[HSE06@PBE] orthorhombic LiC [Immm], with -1.5% equibiaxial strain applied parallel to (100): calculated widest band gap in the vicinity of the Fermi level = 4.716 eV, calculated gap between the highest occupied and lowest unoccupied levels = 4.716 eV
[optB88-vdW] trigonal Ga2TeSe [P-3m1], neutral vacancy on the gallium sublattice (V_Ga) (next to 1 Ga and 3 Te), 32-site supercell (remark: doubtful: the moment doesn't fit the electron count, so bands are partly filled on this k-mesh): total spin moment m_s of the cell = 0.556 μB, maximum local spin moment = 0.105 μB
[RPBE] KCdSb [P4/nmm], (100) surface, 9.6 Å film: ionisation energy = 2.90 eV
[LDA] NbSiC2 [P3m1], neutral C vacancy (next to 4 Nb), 32-atom cell: mean density of states in a window of roughly ±0.4 eV centred on E_F = 0.264 states/eV per atom
[PBE+D3(BJ)] ZrTiS2Se2 [P-3m1], neutral Zr vacancy, 24-atom cell, from the pure elements: E_f = 8.76 eV
[HSE06@PBE] wurtzite zinc(II) oxide: calculated band-gap energy = 2.45 eV [lab value: band gap = 3.2 eV (300 K)]
[MACE-MPA-0 (machine-learned potential)] tetragonal BaSrHf2O6(100) surface [I-42m], d_slab = 11.7 Å: surface energy σ = 1.16 J m-2
[r²SCAN] CuAu-ordered InGaP2 [P-4m2]: calculated widest band gap in the vicinity of the Fermi level = 1.217 eV, calculated gap between the highest occupied and lowest unoccupied levels = 1.217 eV [lab value: InGaP2 (alloy, F-43m): band gap = 1.9 eV (295 K)]
[r²SCAN] monoclinic WIrO4 [P21/c]: mean atomic volume = 11.0 Å³/atom
[GFN1-xTB (tight binding)] monoclinic Si7Ge [Cm], neutral vacancy on the silicon sublattice (V_Si) (site 7 of 7), 32-site supercell (remark: doubtful: the cell, or its vacuum, may be too small for this result): calculated widest band gap in the vicinity of the Fermi level = 0.294 eV, calculated gap between the highest occupied and lowest unoccupied levels = 0.294 eV
[PBEsol] orthorhombic dinickel silicide (Ni2Si) [Pnma]: enthalpy of formation = -0.63 eV atom⁻¹ [lab value: formation enthalpy = -33.6 kcal/mol (298 K)]
[PET-OMat-S+D3(BJ) (machine-learned potential)] rhombohedral indium(II) sulfide (InS) [R3m], neutral vacancy on the sulfur sublattice (V_S) (site 1 of 2), S-rich environment, 28 atoms per supercell: E_f = 2.45 eV
[PBEsol] orthorhombic NbW2Mo3(010) surface [Amm2], d_slab = 6.8 Å: work function φ = 4.49 eV
[PBE+D3(BJ)] Janus SnSSe [P3m1], 2D form, thickness of 3 layers (remark: doubtful): ionisation energy = 5.65 eV
[optB88-vdW] monoclinic Sb4Se3S3 [P2/m], 2D form, 1 layer thick: ionisation energy = 5.93 eV
[PBE] orthorhombic Nb3TiO8(010) surface [Cmmm], d_slab = 6.9 Å: work function φ = 4.08 eV
[PBE+D3(BJ)] beta-gallium monosulfide [P63/mmc]: lattice parameter a = 3.606 Å, lattice parameter c = 15.46 Å [lab value: a = 3.585 Å (GaS type)]
[HSE06@PBE] SnSe2O6 [P21/c], N substituting for O (site 2 of 3), 8.33% N (remark: doubtful): calculated widest band gap in the vicinity of the Fermi level = 2.564 eV
[LAK] AlInTeSe, 2D form (remark: doubtful): electron affinity χ = 3.49 eV
[PBEsol] trigonal vanadium(IV) sulfide (VS2) [P-3m1] (remark: doubtful: it includes the strain energy of another functional's geometry): enthalpy of formation = -0.95 eV atom⁻¹
[PBE] rock-salt YP [Fm-3m], La substituting for Y, 1 in 16: mean density of states in a window of roughly ±0.4 eV centred on E_F = 0.108 states/eV per atom
[PBE] GeSi3O8 [P2/m]: lattice parameter a = 4.293 Å, unit-cell parameter b = 2.744 Å, lattice parameter c = 8.612 Å
[PBEsol] RbSn2P3O12 [R-3], In substituting for Sn (site 2 of 2), 1 in 4: lattice parameter a = 8.428 Å, lattice parameter c = 24.22 Å, average of the 6 shortest interatomic distances from the doping site = 2.131 Å, relative change in mean atomic volume = 2.100 %
[LDA] Pb2CGe [R3m] (remark: doubtful: it includes the strain energy of another functional's geometry): enthalpy of formation = 0.45 eV atom⁻¹
[PBE] monoclinic Si3CGe2 [Cm], neutral vacancy on the silicon sublattice (V_Si) (site 3 of 6), 36-site supercell: mean density of states in a window of roughly ±0.4 eV centred on E_F = 0.171 states/eV per atom
[LDA] tetragonal Sr2ZrTiO6 [I4/m]: enthalpy of formation = -3.59 eV atom⁻¹
[PBE] B2 cobalt monoaluminide(110) surface [Pm-3m], d_slab = 8.0 Å: work function φ = 4.85 eV
[LDA] orthorhombic ZrTi2N3(010) surface [Immm], d_slab = 8.8 Å (remark: doubtful: it includes the strain energy of another functional's geometry): surface energy σ = 1.77 J m-2
[LDA] InGa3S4, 2D form (remark: doubtful: it includes the strain energy of another functional's geometry): mixing energy relative to isostructural GaS and InS sheets = 17.47 meV per atom
[PBEsol] monoclinic Ni2GeSi(010) surface [P21/m], d_slab = 3.4 Å: work function φ = 4.62 eV
[PBE] cubic aluminium antimonide (AlSb) [F-43m]: direction-averaged hole mass m_h (harmonic mean) = 0.180 m₀ [lab value: hole mass = 0.4 m_e (zincblende, 300 K)]
[PBEsol] rutile cobalt difluoride, neutral vacancy on the cobalt sublattice (V_Co), biaxially strained by -1.6% in the (001) plane, cell of 24 atoms: total spin moment m_s of the cell = 23 μB, maximum local spin moment = 2.789 μB